Computed values

When calcium ferrite-type CaAl₂O₄ (space group Pnma) (16 GPa) is calculated with DFT-HSE06, the calculated VBM–CBM gap is 6.83 eV. We ran WC on LuAu₃As₂ (space group C2/m) (lattice parameters set to LaAu₃As₂ values) and found that its calculated VBM–CBM gap is 0.00 eV. When C₄H₁₂F₄O₂S₂Pb₂ (space group P1̄) (4.5 GPa) is calculated with optB88-vdW, the calculated VBM–CBM gap is 3.82 eV. We ran PBEsol+DMFT on MgNiGaO₄ (space group Imma) and found that its calculated VBM–CBM gap is 0.00 eV. When ScB₂ (space group Cmcm) is calculated with DFT-PBEsol, the calculated VBM–CBM gap is 0.00 eV. Experimentally, ScB2 (P6/mmm) has a band gap of 0 eV (a metal, no gap). We ran HSEsol on ordered SrCuCrTe₀.₅S₂.₅ (space group Pm) (lattice parameters set to Ba₂Cu₂Cr₂TeS₅ values) and found that its calculated VBM–CBM gap is 1.09 eV. When TiSn₂SSe₅ (space group P3m1) is calculated with evGW0@r2SCAN, the calculated VBM–CBM gap is 1.19 eV. When Y₄Sb₃Bi (space group P2/c) is calculated with DFT-r2SCAN, the calculated VBM–CBM gap is 0.00 eV. When AuAg (space group P21/m) is calculated with DFT-HSE06, the calculated VBM–CBM gap is 0.00 eV. When W4Te7S (space group Pm) is calculated with HSEsol, the calculated VBM–CBM gap is 0.00 eV. We ran DD-RSH-CAM on B₄P₃As (space group I4̄2m) (-2% [001] uniaxial strain) and found that its calculated VBM–CBM gap is 1.51 eV. We ran r2SCAN+SOC on Ca₂Pt₂GaSn₃ (space group Cm) and found that its calculated VBM–CBM gap is 0.00 eV. When RbGeCl₃ (space group Amm2) is calculated with DFT-HSE06 (remark: doubtful: two programs disagree under PBEsol), the calculated VBM–CBM gap is 1.95 eV. In the lab, RbGeCl3 (P21/m) shows an optical gap of 3.9 eV (powder, UV-visible absorption edge). We ran HSE06+D3(BJ) on C22H12N2O2S (space group P-1) (at 1 GPa) and found that its calculated VBM–CBM gap is 1.39 eV. When RuInO₄ (space group P2₁/c) is calculated with SOGGA, the calculated VBM–CBM gap is 0.00 eV. We ran HSE12s on Ta4SnC2As (space group P-6m2) (+2.4% biaxial strain in the (0001) plane, other dimensions held) and found that its calculated VBM–CBM gap is 0.00 eV.